DFT results

wurtzite ZnTe (space group P63mc), -1.5% biaxial strain in the (0001) plane by PBE0@PBE => calculated smallest direct gap 2.993 eV; vs measured: ZnTe (P63mc): band gap = 2.3 eV (nanostructure, micro-photoluminescence of single nanowires at room temperature)
rhombohedral WSSe (space group R3m), +1.5% biaxial strain parallel to (0001) by PBE => calculated smallest direct gap 1.632 eV; vs measured: WSSe (alloy, P63/mmc): optical gap = 1.77 eV (1 layer, micro-photoluminescence peak)
LiCdPO4 (space group I-4), +1.6% biaxial strain in the (110) plane by PBE+D3(BJ) => calculated smallest direct gap 3.623 eV
orthorhombic AlB₃N₄ (space group Pmm2), 4.5 GPa by GFN1-xTB (tight binding) => calculated smallest direct gap 1.440 eV